- ordered Mg₀.₂₅Zn₀.₇₅O (space group No. 156), (112̄0) face, 4.9 Å film: PET-OMAD-S (machine-learned potential) surface energy per unit area 1.19 J/m^2
- SnMoS₄ (space group No. 187): PET-OMat-S+D3(BJ) (machine-learned potential) Hill shear modulus 22.64 GPa, E_VRH 59.32 GPa, elastic stiffness c11 176.0 GPa, elastic stiffness c12 53.04 GPa, elastic stiffness c13 12.91 GPa, elastic stiffness c33 52.98 GPa
- Y2CoAgSb2 (space group R3m), (11-20) surface, 9.1 Å film: DFT (PBEsol) mean distance to the closest neighbouring atom 2.649 angstrom, geometric slab thickness excluding atomic radii 8.040 angstrom, minimum distance between any two atoms 2.502 angstrom
- Ta2W2CN3 (space group P3m1), (11-20) surface, 7.3 Å film: DFT (PBEsol) surface energy per unit area 3.08 J/m^2
- La₅YO₉ (space group No. 146), neutral O monovacancy (V_O) (site 5 of 5), 30-atom cell, from the pure elements: DFT (PBEsol) formation enthalpy 6.59 eV
- bcc elemental chromium, (111) face, 8.9 Å film: r2SCAN+rVV10 (remark: doubtful: it includes the strain energy of another functional's geometry) surface energy per unit area 4.05 J/m^2; vs experiment: Cr (Im-3m): mean surface energy 2.3 J/m² (solid at melting point)
- TiW (space group Cmmm), (010) surface, 9.1 Å film: optB88-vdW (remark: doubtful: it includes the strain energy of another functional's geometry) surface energy per unit area 2.56 J/m^2
- PdNiGeSi (space group No. 11): DFT-LDA density of states N(E) averaged over approximately E_F ± 0.2 eV 0.342 states/eV per atom
- NaPd3O4 (space group Pm-3n), Pb substituting for Na, 1 in 4: r2SCAN meta-GGA density of states N(E) averaged over approximately E_F ± 0.4 eV 0.322 states/eV per atom
- ordered Mg₀.₂₅Zn₀.₇₅Te (space group No. 215), Ga incorporated on the Zn sublattice (Ga_Zn), 8.33% Ga: HSE06 hybrid DFT theoretical widest gap in the density of states around E_F 1.281 eV, theoretical energy separation between the highest filled and lowest empty states 0.000 eV, total magnetic moment per cell 1 μB, maximum local spin moment 0.180 μB; vs experiment: undoped Mg0.25Zn0.75Te (alloy, F-43m): band gap 2.4 eV (UV-vis-NIR transmittance)
- zinc-blende BeSe (space group F-43m), As substituting for Se, 1 in 27: TPSS theoretical widest gap in the density of states around E_F 2.412 eV, theoretical energy separation between the highest filled and lowest empty states 0.000 eV; vs experiment: undoped BeSe (F-43m): band gap 4.2 eV
- Ga₂NAs (space group No. 160): PBE+D3 density of states N(E) averaged over approximately E_F ± 0.2 eV 0.133 states/eV per atom
- MgZnO2 (space group Pmma), Al substituting for Zn, under +2% of biaxial strain in the (100) plane ({0001} on the underlying hexagonal axes), 25% Al: DFT (PBEsol) theoretical widest gap in the density of states around E_F 1.232 eV, theoretical energy separation between the highest filled and lowest empty states 0.000 eV; vs experiment: Mg0.5Zn0.5O (alloy): band gap 4.5 eV (film, metastable solid solution)
- D019 WCo₃, (0001) face, 4.1 Å film: AM05 density of states N(E) averaged over approximately E_F ± 0.2 eV 1.153 states/eV per atom, DOS spin polarization near E_F -70.72 %, maximum local spin moment 0.750 μB
- C14 ZrAl2 (space group P63/mmc), Zn substituting for Al (site 1 of 2), 1 in 24: r2SCAN meta-GGA density of states N(E) averaged over approximately E_F ± 0.4 eV 0.372 states/eV per atom
- InGaNAs (space group No. 156): PET-OMat-S (machine-learned potential) volume 19.5 Å^3/atom
- ordered Sn₀.₂₅Ge₀.₇₅O₂ (space group No. 10): rigid-ion Morse (force field) largest normal-mode wavenumber at the simulation cell's Brillouin-zone center 945.5 cm^-1
- WSiC₂ (space group No. 186): DFT (PBE) (remark: without LO-TO splitting) highest-frequency Γ mode without LO–TO splitting 763 cm^-1
- Ti₅AlI₂ (space group No. 139), ultrathin sheet, 2 layers: PBE+D3(BJ) mean distance to the closest neighbouring atom 2.793 angstrom, thickness d from the bottommost to the topmost atom 19.35 angstrom, avg. interlayer spacing 11.06 angstrom
- aluminium antimonide (AlSb) (space group No. 63): DFT-LDA density of states N(E) averaged over approximately E_F ± 0.2 eV 0.327 states/eV per atom
- CsCl-type ruthenium monoaluminide, (110) face, 6.3 Å film: PET-MAD-S 1.6 (machine-learned potential) surface energy per unit area 2.45 J/m^2
- NbWSe₃Te (space group No. 156), P incorporated on the Se sublattice (P_Se) (site 3 of 3), 1 in 12: PBE+D3(BJ) (remark: doubtful: the average over energy may be far from the value at the Fermi level itself, and can even change the other way) density of states N(E) averaged over approximately E_F ± 0.4 eV 0.551 states/eV per atom
- Si3As3N (space group P63/m), (0001) surface, 5.7 Å film: HSE06@PBE theoretical E_g^dir 1.672 eV
- ordered Sn₀.₂₅Ge₀.₇₅ (space group No. 160): r2SCAN meta-GGA volume 25.9 Å^3/atom